Computed values

compound & symmetry & method & result & measured \\
\hline
WMo2N3 & P-3m1 & PET-OMAD-S (machine-learned potential) & elastic stiffness constant C44 291.9 GPa & - \\
Pt & Fm-3m & optB86b-vdW & elastic stiffness constant C44 72.13 GPa & C44 76.5 GPa (fcc) \\
SnCdO2 & P4/mmm, #123 & PET-OMat-S (machine-learned potential) & elastic stiffness constant C44 36.88 GPa; ν_VRH 0.353; isotropic aggregate VP 4.684 km s⁻¹; transverse elastic wave velocity in the polycrystal 2.235 km s⁻¹; θD^el 302.5 K & - \\
Cu & Fm-3m & GGA-PBE & elastic stiffness constant C44 81.59 GPa & C44 75 GPa (single crystal, 300 K) \\
fcc Ir & Fm-3m & r²SCAN & elastic stiffness constant C44 266.2 GPa & C44 256 GPa (single crystal, 300 K) \\
In3Sb2As & P3m1, #156 & GGA-PBE & elastic stiffness constant C44 18.15 GPa; ν_VRH 0.285; isotropic aggregate VP 3.508 km s⁻¹; transverse elastic wave velocity in the polycrystal 1.922 km s⁻¹; θD^el 196.6 K & - \\
MoHfCAs & P3m1, #156 & PET-OMAD-S (machine-learned potential) & elastic stiffness constant C44 116.2 GPa; ν_VRH 0.275; isotropic aggregate VP 5.546 km s⁻¹; transverse elastic wave velocity in the polycrystal 3.088 km s⁻¹; θD^el 423.9 K & - \\
Sc2F3Br3 & R3, #146 & SevenNet-0+D3(BJ) (machine-learned potential) & elastic stiffness constant C44 3.65 GPa; ν_VRH 0.318 & - \\